Simulation summary

argutite (GeO<sub>2</sub>), -1.2% biaxial strain in the (001) plane | HSE06@PBE | calculated lowest direct bandgap: 3.561 eV; vs observed: unstrained GeO2 (rutile, P42/mnm): band gap 4.68 eV (10 K, optical absorption)
MgV2O6 (C2/m), at 4 GPa | HSE03 | calculated lowest direct bandgap: 3.613 eV
Zr<sub>2</sub>N<sub>2</sub>O (Pm) | r²SCAN | calculated lowest direct bandgap: 0.331 eV
zinc-blende Si<sub>0.5</sub>Ge<sub>0.5</sub> (F-43m) | optB88-vdW | calculated lowest direct bandgap: 1.279 eV